How well do first-principles methods describe Rb (Im-3m)?

Cohesive energy
- measured: 82 kJ/mol, or 0.85 eV per atom (sublimation energy)
- calculated, r²SCAN+rVV10: 0.83 eV/atom
- calculated, r²SCAN: 0.75 eV/atom

Band gap
- measured: 0 eV (a metal, no gap)
- calculated, PW91: 0.00 eV
- calculated, revPBE: 0.00 eV
- calculated, AM05: 0.00 eV
- calculated, HSE06: 0.00 eV
- calculated, PBE: 0.00 eV
- calculated, LDA: 0.00 eV
- calculated, WC: 0.00 eV
- calculated, PBE+D3(BJ): 0.00 eV
- calculated, LDA+SOC: 0.00 eV
- calculated, BEEF-vdW: 0.00 eV
- calculated, PBEsol: 0.00 eV
- calculated, r²SCAN: 0.00 eV
- calculated, RPBE: 0.00 eV
- calculated, r²SCAN+SOC: 0.00 eV

Longitudinal speed of sound
- measured: 1.496 km/s (298 K, quasi-isotropic)
- calculated, r²SCAN: 1.61 km/s

Debye temperature
- measured: 56 K (low temperature)
- measured: 55 K (approximate value)
- measured: 54 K (value at absolute zero)
- calculated, r²SCAN: 58 K

Plasma energy
- measured: 3.65 eV (from optical plasma edge, core polarisation neglected)
- calculated, AM05: 3.739 eV
- calculated, PBE+SOC: 4.339 eV
- calculated, revPBE: 4.376 eV
- calculated, LDA: 4.279 eV
- calculated, PBEsol+D3(BJ): 3.908 eV
- calculated, optB88-vdW: 4.278 eV
- calculated, vdW-DF-cx: 4.342 eV
- calculated, WC: 4.334 eV
- calculated, r²SCAN: 3.82 eV
- calculated, PBE: 3.801 eV
- calculated, PBEsol: 3.805 eV

Transverse speed of sound
- measured: 770 m/s, or 0.77 km/s (bcc)
- calculated, r²SCAN: 0.79 km/s